Simulation summary

At the DFT (PBEsol) level, YLuO3 in P3m1 shows an average volume per atom of 12.9 A^3/atom.
According to SevenNet-0+D3(BJ) (machine-learned potential), HfZrO4 in P21 has an average volume per atom of 11.6 A^3/atom.
According to DFT (PBE), MgHfO3 in C2/m has an average volume per atom of 12.9 A^3/atom.
According to DFT (PBEsol), CeCuSb2 in No. 129 has an average volume per atom of 22.6 A^3/atom.
Experiment gives H2Sr (Pnma) a volume of 14.93 Å³/atom (293 K, diffraction). According to PET-MAD-S 1.6 (machine-learned potential), H2Sr in No. 225 has an average volume per atom of 16.5 A^3/atom.
Experiment gives AlO3Sc (Pnma) a volume of 9.30 Å³/atom (diffraction). According to r2SCAN+rVV10, AlO3Sc in No. 161 has an average volume per atom of 9.7 A^3/atom.
At the DFT (PBEsol) level, Te4TiGeO12 in P-1 shows an average volume per atom of 15.4 A^3/atom.
According to r2SCAN+D3(BJ), TeSe in P2 has an average volume per atom of 31.0 A^3/atom.
At the DFT (PBE) level, AlGaSe4Zn in No. 82 shows an average volume per atom of 25.0 A^3/atom.
According to SevenNet-0 (machine-learned potential), C3Hf2Ti in No. 71 has an average volume per atom of 11.9 A^3/atom.
When S2W (R3m) is measured, the volume is 17.74 Å³/atom (diffraction). According to PBE+D3(BJ), 3R-S2W has an average volume per atom of 17.4 A^3/atom.
At the PBE+U level, LiNaO6TaV in No. 146 shows an average volume per atom of 11.0 A^3/atom.
According to DFT (PBEsol), AlCu2InO4 in No. 164 has an average volume per atom of 11.7 A^3/atom.
According to DFT (PBE), Mg3O4Zn in No. 156 has an average volume per atom of 12.2 A^3/atom.
According to MACE-MPA-0 (machine-learned potential), Hf2O9Pb3Zr in No. 38 has an average volume per atom of 14.8 A^3/atom.
In the lab, GaInO3 (P63/mmc) shows a volume of 11.42 Å³/atom (diffraction). According to DFT (PBEsol), GaInO3 in R32 has an average volume per atom of 11.2 A^3/atom.
At the PET-OMat-S (machine-learned potential) level, CaIn2La in No. 139 shows an average volume per atom of 30.0 A^3/atom.
At the MACE-MPA-0 (machine-learned potential) level, NaLiTaNbS6 in R3 shows an average volume per atom of 21.1 A^3/atom.
According to DFT (PBE), Cd4SeTe3 in No. 8 has an average volume per atom of 34.7 A^3/atom.
According to r2SCAN meta-GGA, GaInS3 in No. 161 has an average volume per atom of 20.2 A^3/atom.
According to Stillinger-Weber (force field), CdS5Zn4 in No. 119 has an average volume per atom of 20.7 A^3/atom.
At the Stillinger-Weber (force field) level, Cd3SSe2 in I-4m2 shows an average volume per atom of 26.7 A^3/atom.
As measured, BN (F-43m) has a volume of 5.91 Å³/atom (diffraction). According to r2SCAN+rVV10, BN in No. 187 has an average volume per atom of 8.8 A^3/atom.
At the DFT (PBEsol) level, GeSiTi2 in No. 47 shows an average volume per atom of 14.9 A^3/atom.
At the DFT (PBEsol) level, HfN3NbZr in No. 42 shows an average volume per atom of 11.2 A^3/atom.
According to DFT (PBEsol), C3Ge4Sn3 in No. 8 has an average volume per atom of 18.7 A^3/atom.
At the DFT (PBE) level, MgCdTe2 in R3m shows an average volume per atom of 35.1 A^3/atom.
Experiment gives CdF2 (Fm-3m) a volume of 13.03 Å³/atom (diffraction). According to r2SCAN meta-GGA, fluorite CdF2 in No. 225 has an average volume per atom of 13.0 A^3/atom.
At the PBE+D3(BJ) level, AuSScSe in No. 156 shows an average volume per atom of 23.6 A^3/atom.
According to SevenNet-0 (machine-learned potential), AlGa2Li3OS5 in No. 8 has an average volume per atom of 15.9 A^3/atom.
In the lab, BrTl (Pm-3m) shows a volume of 31.52 Å³/atom (diffraction). At the PW91 level, rock-salt BrTl shows an average volume per atom of 37.5 A^3/atom.
At the MACE-MPA-0+D3(BJ) (machine-learned potential) level, Be3ZnSSe3 in R3m shows an average volume per atom of 17.7 A^3/atom.